At the a hybrid's calculation of manganese's light (HSE06 ΔSCF on r²SCAN+U's structure, scaled to measurement) level, ZnAlON (Pmc21) shows a luminescence energy of divalent manganese of 1.695 eV.